First-principles data

Formula	Symmetry	Case	observed	Theory	Result
scandium trifluoride	Pnma	-	density 4 g/cm³ (ScF3(II), orthorhombic, X-ray density, metastable phase made at 100 kbar); ScF3 (Pm-3m): cohesive energy 5.86 eV per atom (heats of formation)	DFT-r2SCAN	density ρ 3.98 g/cm^3; energy relative to the most stable decomposition products 33 meV/atom; cohesive energy of the solid 5.89 eV atom⁻¹
cesium gold bismuth arsenide (CsAuBiAs)	C222_1	-	-	DFT-HSE06	calculated lowest direct bandgap 0.57 eV
hafnium carbodiimide	I4/mmm	-	-	DFT-HSE06	calculated lowest direct bandgap 1.54 eV; density ρ 5.60 g/cm^3; energy relative to the most stable decomposition products 286 meV/atom
thallium gold telluride (TlAuTe3)	C2/c	-	-	DFT-r2SCAN	clamped-ion permittivity ε∞ computed with the r2SCAN functional 18.54
trimanganese silicide	I4/mmm	-	Mn3Si (Fm-3m): volume 11.67 Å³/atom (diffraction)	DFT-r2SCAN	mean atomic volume 12.0 Å^3/atom
Zr2Co2In intermetallic	P4/mbm	treated as non-magnetic	-	DFT-r2SCAN	formation enthalpy -0.27 eV atom⁻¹
KSbTe2	I4/mcm	-	-	r²SCAN+rVV10	density ρ 4.89 g/cm^3; cohesive energy of the solid 2.69 eV atom⁻¹; total DOS at the Fermi energy 0.054 per eV per atom
AlCr3O6	R3	-	-	r²SCAN+U	formation enthalpy -2.62 eV atom⁻¹